{"compound": "KMgZn3Bi3", "space_group": "R3m", "method": "PET-OMat-S (machine-learned potential)", "mean atomic volume [A^3/atom]": 30.7}
{"compound": "Hf₂Au₂In", "space_group": "P4₂/mnm", "method": "PET-OMat-S (machine-learned potential)", "mean atomic volume [A^3/atom]": 20.2}
{"compound": "BaTiAs2O8", "space_group": "P-3", "method": "DFT-r2SCAN", "mean atomic volume [A^3/atom]": 14.4}
{"compound": "Mg₄La₂PtCu", "space_group": "Amm2", "method": "PET-OMat-S (machine-learned potential)", "mean atomic volume [A^3/atom]": 23.5}
{"compound": "YSc3Al4O12", "space_group": "Pm", "method": "DFT-r2SCAN", "mean atomic volume [A^3/atom]": 9.5}
{"compound": "B₂CV₆", "space_group": "R-3", "method": "PET-MAD-S 1.6 (machine-learned potential)", "mean atomic volume [A^3/atom]": 11.2}
{"compound": "BaCu₂Al", "space_group": "P6₃/mmc", "method": "DFT-PBEsol", "mean atomic volume [A^3/atom]": 22.2}
{"compound": "Li₄IrO₄", "space_group": "I4/m", "method": "r²SCAN+D3(BJ)-ATM", "remark": "not the ground state", "mean atomic volume [A^3/atom]": 10.2}
{"compound": "InAlPSb", "space_group": "Cc", "method": "DFT-PBEsol", "mean atomic volume [A^3/atom]": 26.8}
{"compound": "Hg₂Zn₂STe₃", "space_group": "Cm", "method": "DFT-r2SCAN", "mean atomic volume [A^3/atom]": 29.5}
{"compound": "Al12Si", "space_group": "Im-3", "method": "r²SCAN+D3(BJ)", "mean atomic volume [A^3/atom]": 16.2}
{"compound": "ordered Al₂Te₀.₅S₂.₅", "space_group": "Imm2", "method": "DFT-PBEsol", "mean atomic volume [A^3/atom]": 24.2}
{"compound": "ordered GaSe₀.₃₇₅S₀.₆₂₅", "space_group": "Cm", "method": "rev-vdW-DF2", "mean atomic volume [A^3/atom]": 23.0}
{"compound": "NbV₂Cr₂₁", "space_group": "C2/m", "method": "MACE-MPA-0 (machine-learned potential)", "mean atomic volume [A^3/atom]": 12.2}
{"compound": "PbSnTe₂", "space_group": "R3m", "method": "PET-OMat-S (machine-learned potential)", "mean atomic volume [A^3/atom]": 35.8}
{"compound": "BaCdS₂", "space_group": "Pnma", "method": "PET-OMat-S+D3(BJ) (machine-learned potential)", "mean atomic volume [A^3/atom]": 26.4, "experiment": "volume = 26.38 Å³/atom (diffraction)"}